DFT results

Rb2ZnH4 [I4/mmm]
functional: DFT (LDA)
remark: doubtful
orientationally averaged effective hole mass (harmonic average): 0.493 m0

monoclinic ordered Sn0.5Si2.5N4 [Pm, monoclinic]
functional: GW (G0W0@r2SCAN)
computed minimum direct band gap: 5.287 eV
median of the energy distribution of optical transitions: 11.64 eV

hexagonal Au5Zn [P-62m, hexagonal]
functional: SevenNet-l3i5 (machine-learned potential)
cell volume per atom: 17.5 A^3/atom

hexagonal TiFeSb [P6_3mc, hexagonal]
functional: DFT (LDA)
remark: doubtful: it includes the strain energy of another functional's geometry
E_form: -0.42 eV atom⁻¹

rhombohedral Rh4CoSi2 [R-3m, rhombohedral], parallel (FM) spin order
functional: r2SCAN+SOC
net magnetic moment μ: 0.42 μ_B/atom

rhombohedral CdPb3S3Se [R3m, rhombohedral]
functional: DFT-PBEsol
E_form: -0.53 eV atom⁻¹

hexagonal Fe2GaC [P6_3/mmc, hexagonal]
functional: MS1
remark: not the ground state
E_form: 0.07 eV atom⁻¹

Ti2Ta5 [I4/mmm]
functional: DFT-PBEsol
cell volume per atom: 17.3 A^3/atom

triclinic C2H9N5S7 [P-1, triclinic]
functional: DFT-r2SCAN
remark: doubtful
electron band mass: 3.03 m0

SnMoS4, two-dimensional crystal, +3.2% equibiaxial in-plane strain
functional: optPBE-vdW
E_vac − E_VBM: 6.34 eV

monoclinic Sr2Au2InGa5 [C2, monoclinic]
functional: BLYP
electronic density of states near the Fermi level (within about 0.2 eV): 0.413 states/eV per atom

rhombohedral Ba4HgPb2 [R-3m, rhombohedral], fixed Sr4HgPb2 cell
functional: SevenNet-l3i5 (machine-learned potential)
elastic stiffness coefficient c44: 7.96 GPa
Hill-averaged Poisson ratio: 0.386
isotropic aggregate VP: 2.663 km s⁻¹
polycrystalline transverse sound velocity: 1.146 km s⁻¹
Debye temperature (elastic): 114.0 K

hexagonal LuNi5 [P6/mmm, hexagonal], +1% axial strain in the [0001] direction
functional: DFT-HSE06
remark: doubtful: the run may have ended in a false, metastable or unconverged electronic or spin state
net magnetic moment μ: 0.37 μ_B/atom

L12 UIn3
functional: DFT-r2SCAN
computed band gap: 0.00 eV
experiment: band gap 0 eV (a metal, no gap)

Fe2PbSi [P4/mmm]
functional: MS-B86bl
E_form: 0.24 eV atom⁻¹

Mo2S3 [P21/m], +2.25% biaxial strain in the (001) plane
functional: DFT-r2SCAN
cell volume per atom: 17.2 A^3/atom
experiment: unstrained Mo2S3 (P21/m): volume 16.48 Å³/atom (diffraction)

monoclinic CsTiSe2 [C2/c, monoclinic], -3% (100) biaxial strain
functional: WC
net magnetic moment μ: 0.25 μ_B/atom

monoclinic TlNaCdS2 [P2/c, monoclinic]
functional: GW (G0W0@r2SCAN)
computed minimum direct band gap: 2.740 eV

cubic ZrCu4Zn [F-43m, cubic]
functional: RPA@r2SCAN
E_form: -0.16 eV atom⁻¹

RuNi7Ge4 [P-3m1]
functional: DFT-r2SCAN
E_form: -0.22 eV atom⁻¹

tetragonal ScSb2O4Cl [P4/mmm, tetragonal], fixed LuSb2O4Cl cell
functional: DFT-PBEsol
elastic stiffness coefficient c33: 85.55 GPa
elastic stiffness coefficient c44: 23.03 GPa
Hill-averaged Poisson ratio: 0.253
isotropic aggregate VP: 4.942 km s⁻¹
polycrystalline transverse sound velocity: 2.840 km s⁻¹
Debye temperature (elastic): 381.3 K

monoclinic BaSrNi2Rh4In8 [P2/m, monoclinic]
functional: DFT-r2SCAN
electronic density of states near the Fermi level (within about 0.4 eV): 0.524 states/eV per atom

tetragonal LiAg2SbSe4 [P-42m, tetragonal]
functional: DFT-PBEsol
remark: without LO-TO splitting
highest-frequency Γ mode without LO–TO splitting: 351 cm^-1

cubic AgNiSn [F-43m, cubic]
functional: PET-OMat-S (machine-learned potential)
isotropic aggregate VP: 3.864 km s⁻¹
polycrystalline transverse sound velocity: 1.694 km s⁻¹
Debye temperature (elastic): 214.4 K

monoclinic Hg5ZnS4TeSe [Pm, monoclinic]
functional: MN12-SX
remark: doubtful: the k-points may have missed a band edge, or a crossing of bands
computed band gap: 0.21 eV

Al3Sb2Se [Immm], on the lattice of Sc3Sb2Se
functional: DFT-r2SCAN
Debye temperature (elastic): 322.2 K

orthorhombic Zn2OCl2 [Fddd, orthorhombic], +0.5% axial strain in the [001] direction
functional: DFT-r2SCAN
cell volume per atom: 16.9 A^3/atom

hexagonal Hf3PdCoCuAl3 [P-6, hexagonal]
functional: DFT-PBEsol
electronic density of states near the Fermi level (within about 0.2 eV): 0.380 states/eV per atom

orthorhombic BiSbO4 [Cmc2_1, orthorhombic]
functional: WC
orientationally averaged effective hole mass (harmonic average): 1.819 m0

bcc V, +0.75% axial strain in the [111] direction
functional: DFT (LDA)
electronic density of states near the Fermi level (within about 0.2 eV): 1.713 states/eV per atom
Fermi velocity averaged over the Fermi surface: 4.149 10⁵ m/s
E(ε) − E(0): 0.061 meV per atom
axial stress under uniaxial loading (tensile positive): 0.338 GPa

tetragonal B4P3Bi [I-42m, tetragonal]
functional: DFT-HSE06
computed minimum direct band gap: 1.688 eV
orientationally averaged effective hole mass (harmonic average): 0.266 m0

rhombohedral NpNi2 [R-3m, rhombohedral], +1% axial strain in the [0001] direction
functional: DFT-r2SCAN
remark: doubtful: the result may have an error that comes from the set-up or the analysis
highest spin magnetic moment among all atomic sites: 3.330 μB